- WMo3N4 (Cmce): DFT-PBEsol (remark: doubtful: it includes the strain energy of another functional's geometry) formation energy -0.58 eV/atom
- MgCdS2 (P3m1), on the lattice of MgCdSe2: WC calculated smallest direct gap 1.367 eV
- Sn3GeO4 (C2/m), at 6 GPa: PBE0@PBE calculated smallest direct gap 3.076 eV
- CaGdPtSi3 (Fmmm): PBE+U volume 20.3 Å³/atom
- Nb3AlC2 (P63/mmc), -1% biaxial strain in the (0001) plane: CHGNet 0.3.0 (machine-learned potential) volume 13.6 Å³/atom
- LuCrO3 (Pnma), at 3 GPa: DFT-PBEsol (remark: not the ground state) largest spin moment on one atom 2.296 μB; vs experiment: LuCrO3 (orthorhombic perovskite, Pnma) at ambient pressure: ordered moment = 2.5 μB (for Cr, neutron diffraction)
- Ga5AlP6 (R3): r2SCAN+rVV10 volume 20.2 Å³/atom
- Ag4SnSe2S2 (P-421m): DFT (LDA) calculated band gap 0.00 eV
- Zn6S5Se (P-4m2), +4.5% uniaxial strain along [110]: DFT-PBEsol mean transverse strain -1.621 %
- HgCdSTe (R3m), -0.75% biaxial strain in the (10-10) plane: DFT (LDA) volume 28.6 Å³/atom
- InGa2AlP4 (Amm2), -3% biaxial strain in the (100) plane: DFT-PBEsol lattice constant a 4.010 Å, lattice constant b 7.613 Å, lattice constant c 10.80 Å, density 4.080 g/cm³, mean distance to the nearest neighbour 2.339 Å, shortest distance from Al to its first shell of neighbours 2.333 Å
- PbGe2SiS5 (Cm): MACE-MPA-0 (machine-learned potential) lowest optical phonon at the zone centre (negative if imaginary) -323.5 cm⁻¹
- SnGeO4 (Pmn21), +1% biaxial strain in the (010) plane: DFT-PBE mean electron effective mass 0.16 m_e
- BiSb5Te9 (Cm), +2.4% biaxial strain in the (001) plane: PBE+D3(BJ) energy relative to the unstrained cell 7.498 meV/atom, mean in-plane stress, positive in tension 1.538 GPa
- Z phase (NbCrN), -1.2% biaxial strain in the (001) plane: PET-OMat-S (machine-learned potential) energy relative to the unstrained cell 6.789 meV/atom, mean in-plane stress, positive in tension -8.243 GPa
- SnTiS2Se2 (P3m1), -0.5% biaxial strain in the (0001) plane: rVV10 energy relative to the unstrained cell 0.492 meV/atom, mean in-plane stress, positive in tension -0.675 GPa
- Ge3Hf3N8 (Pm): HSE03 calculated band gap 2.64 eV
- HfVB2 (Pmn21), on the lattice of HfTiB2: DFT-PBEsol mean distance to the nearest neighbour 2.106 Å, mean distance from the V site to its 6 nearest neighbours 2.323 Å
- hafnon (HfSiO4), +1.2% uniaxial strain along [100]: DFT-PBE (remark: without LO-TO splitting) highest zone-center phonon frequency 973 cm-1; vs experiment: unstrained HfSiO4 (I41/amd): highest zone-centre phonon = 1022 cm⁻¹ (powder, Raman spectroscopy)
- Ga4P2AsSb (Pm): PET-OMat-S+D3(BJ) (machine-learned potential) formation energy -0.24 eV/atom
- LiGaCl4, sheet: DFT-PBEsol calculated band gap 3.25 eV
- WMoO6 (Pmm2), at 20 GPa: PBE0@PBE calculated smallest direct gap 2.730 eV
- InScN2 (P3m1): DFT (LDA) volume 14.5 Å³/atom
- PbTiO3 (R3m): GW (G₀W₀@PBE) calculated smallest direct gap 3.752 eV
- B2 ZrRu (Pm-3m): revPBE density of states within about 0.2 eV of the Fermi level 0.306 states/eV per atom, mean Fermi velocity 6.997 10⁵ m/s
- CuPt-ordered GaAlAs2, at 2 GPa: DFT (LDA) volume 21.8 Å³/atom
- Na3H6TaO7 (R3): DFT-PBE formation energy -1.63 eV/atom
- GeSi2O6 (C222), +0.5% uniaxial strain along [100]: GLLB-SC (remark: doubtful) hole mass (harmonic mean over directions) 3.534 m_e
- In3GaP3As (Amm2): DFT-PBE formation energy -0.29 eV/atom
- MnCo2Ge (Fm-3m): AM05 (remark: doubtful: it includes the strain energy of another functional's geometry) formation energy -0.23 eV/atom; vs experiment: formation enthalpy = -127 kJ/mol (give or take 0.031, at 298 K, by direct synthesis calorimetry)
- CsAuBr2Cl (Cm), at 1 GPa: DFT-PBE calculated band gap 0.44 eV
- K4CdAs2 (R-3m), on the lattice of K4ZnAs2: DFT-PBE calculated smallest direct gap 0.844 eV